Experimentally, Fe7C3 (Pnma) has a = 4.537, b = 6.892, c = 11.913 Å (diffraction, on the paper's own axes). Calculations on o-Fe7C3 (#62) with r2SCAN+rVV10 yield a lattice parameter a of 4.487 Å, a length of lattice vector b of 6.839 Å and a unit cell dimension c of 11.786 Å.
In experiments on Mn3Si (Fm-3m), the volume is 11.71 Å³/atom (diffraction). With r2SCAN+D4, we obtain for Mn3Si (Fm-3m) a cell volume per atom of 11.1 Å3/atom.
In experiments on SrPbO3 (Pnma), the formation enthalpy is -949.4 kJ/mol (powder, 298.15 K, isoperibol solution calorimetry in 6M HCl). With HSE06, corrected for spin-orbit coupling, we obtain for orthorhombic SrPbO3 (Pnma) a heat of formation of -1.66 eV atom⁻¹.
Experiment gives ZrZn2 (Fd-3m) a Debye temperature of 327 K (cubic Laves phase, MgCu2 type, polycrystal, calorimetric, at 0 K, zero field). With revPBE, we obtain for C15 ZrZn2 a longitudinal sound velocity of 5.00 km/s, a transverse speed of sound of 2.91 km/s and a Debye temperature TD of 371 K.
In experiments on MgNb2O6 (Pbcn), the formation enthalpy is -2576 kJ/mol, or -2.966 eV/atom (powder, DSC heat of reaction of MgO with Nb2O5). Calculations on columbite-type MgNb2O6 with DFT-HSE06 yield a heat of formation of -2.83 eV atom⁻¹.
As measured, BiNbO4 (Pnna) has a volume of 13.83 Å³/atom (diffraction). Calculations on BiNbO4 (Pnna) with revPBE+D3 yield a cell volume per atom of 14.0 Å3/atom.
Calculations on Ag2Nb(S2)(P2S6) (Pnma) with r2SCAN+D3 yield a heat of formation of -0.49 eV atom⁻¹.
With DFT-r2SCAN, we obtain for CsCl-type TiCo a site-resolved spin magnetic moment of Ti of 0.27 μ_B and a site-resolved spin magnetic moment of Co of 1.41 μ_B.
Experimentally, CaB6 (Pm-3m) has a bulk modulus of 170 GPa (powder, synchrotron XRD in a diamond anvil cell at room temperature). Calculations on cubic CaB6 (#221) with r2SCAN0 yield a bulk modulus K of 159 GPa.
Experimentally, IrS2 (Pnma) has an optical gap of 0.9 eV (orthorhombic, polycrystal, p-type). Calculations on orthorhombic IrS2 (#62) with DFT-HSE06 yield a computed VBM–CBM gap of 1.38 eV.
When K2Ca(CO3)2 (R-3m) is measured, the bulk modulus is 48.8 GPa (single crystal, 298 K, single-crystal synchrotron XRD in helium to 6 GPa). Calculations on rhombohedral K2Ca(CO3)2 (#166) with vdW-DF3-opt2 yield a bulk modulus K of 54 GPa.
Experiment gives LaAg (Pm-3m) a bulk modulus of 48.9 GPa (270 K, from measured elastic constants). Calculations on CsCl-type LaAg (Pm-3m) with vdW-DF3-opt2 yield a bulk modulus K of 57 GPa.
Calculations on RbY(TeO3)2 (Pnma) with PBE+D3 yield a computed VBM–CBM gap of 3.02 eV.
Calculations on Ag6Mo10O33 (P-1) with HSEsol (remark: it relaxed far from the starting structure) yield a heat of formation of -1.59 eV atom⁻¹.
With MS2, we obtain for CsCl-type RuGa a magnetization M of 0.00 μB/atom.
Measurements on Na2SO3 (P-3) find a formation enthalpy of -1090 kJ/mol (trigonal, 298 K). With PBE+D3, we obtain for Na2SO3 (P-3) a heat of formation of -1.75 eV atom⁻¹.
As measured, Bi2Te3 (R-3m) has a longitudinal speed of sound of 2.8 km/s (polycrystal, 300 K, resonant ultrasound), a transverse speed of sound of 1.55 km/s (polycrystal, 300 K, resonant ultrasound) and a Debye temperature of 165 K (from elastic constants, ultrasound). Calculations on rhombohedral Bi2Te3 with DFT-PBE yield a longitudinal sound velocity of 1.97 km/s, a transverse speed of sound of 1.21 km/s and a Debye temperature TD of 108 K.
Experimentally, Zn3P2 (P42/nmc) has a band gap of 1.5 eV (tetragonal, direct). With PBE0, we obtain for alpha-Zn3P2 (#137) (r2SCAN-optimized structure) a computed direct band gap of 1.81 eV.
As measured, CsCdInTe3 (C2/c) has a volume of 39.58 Å³/atom (293 K, diffraction). With vdW-DF-cx, we obtain for monoclinic CsCdInTe3 (#15) a cell volume per atom of 39.8 Å3/atom.
When YFeO3 (Pnma) is measured, the band gap is 2.6 eV. Calculations on orthoferrite YFeO3 (at the r2SCAN+U geometry) with TASK yield a computed direct band gap of 2.46 eV.
In experiments on CrN (Fm-3m), the formation enthalpy is -29 kcal/mol (γ). With DFT-PBEsol, we obtain for rocksalt CrN a heat of formation of -0.60 eV atom⁻¹.
Calculations on monoclinic K2EuSiSe5 (#14) with AM05 yield a site-resolved spin magnetic moment of Eu of 6.73 μ_B.
Calculations on cubic NaClO3 with PBE0 yield a computed direct band gap of 8.44 eV.
As measured, NbFeSb (F-43m) has a Debye temperature of 375 K (polycrystal, calorimetric, C/T vs T² fit below 11 K). Calculations on cubic NbFeSb (#216) with optB88-vdW yield a longitudinal sound velocity of 5.64 km/s, a transverse speed of sound of 3.03 km/s and a Debye temperature TD of 384 K.